SevenNet-l3i5+D3(BJ) (machine-learned potential) gives CaZr2TeO8 (Cmmm) (+3% biaxial strain in the (001) plane) a V/N of 13.6 Å^3/atom.
MACE-MPA-0 (machine-learned potential) gives TiAu₄Al intermetallic (Cmmm, no. 65) a V/N of 16.9 Å^3/atom.
GFN1-xTB (tight binding) gives the tin silicide SnSi₅ (Cmc2₁, no. 36) a V/N of 24.8 Å^3/atom.
vdW-DF2 predicts that the strontium ruthenium silicide SrRu₂Si₂ (I4/mmm, no. 139) has a V/N of 20.0 Å^3/atom.
SCAN0 gives the barium lanthanum bismuth oxide Ba₂LaBiO₆ (R3̄, no. 148) a V/N of 16.7 Å^3/atom.
DFT-r2SCAN gives Cu4PtAl5 (P4/mmm) a V/N of 13.3 Å^3/atom.
PET-OMat-S (machine-learned potential) predicts that the yttrium tungsten nitride YWN₃ (Pm, no. 6) has a V/N of 15.5 Å^3/atom.
MACE-MPA-0 (machine-learned potential) predicts that the indium gold bismuth antimonide In₄Au₄BiSb₃ (P4̄3m, no. 215) has a V/N of 26.6 Å^3/atom.
DFT-PBEsol predicts that the zirconium niobium arsenide ZrNbAs (I4/mmm, no. 139) (+0.8% isotropic strain within the (001) plane) has a V/N of 18.2 Å^3/atom.
r2SCAN+rVV10 gives SrPt₂In₂ intermetallic (I4/mmm, no. 139) a V/N of 22.8 Å^3/atom.
DFT-r2SCAN predicts that rock salt CaO (Fm3̄m, no. 225) (-0.8% isotropic strain within the (111) plane) has a V/N of 13.6 Å^3/atom. When unstrained CaO (Fm-3m) is measured, the volume is 13.94 Å³/atom (298 K, diffraction).
DFT-PBEsol predicts that In₃Al₃P₂As₄ (P3m1, no. 156) has a V/N of 24.5 Å^3/atom.
PET-OMat-S (machine-learned potential) predicts that Zn₂GeSiN₄ (I4̄2m, no. 121) (uniaxial [001] strain of -3%) has a V/N of 10.9 Å^3/atom.
PET-MAD-S 1.6 (machine-learned potential) predicts that Mg5S2Se3 (Imm2) has a V/N of 24.8 Å^3/atom.
r2SCAN+rVV10 predicts that Ta₂Ru₃In intermetallic (P4/mmm, no. 123) has a V/N of 15.8 Å^3/atom.
PET-OMat-S (machine-learned potential) gives CoPdAs (F-43m) a V/N of 15.2 Å^3/atom.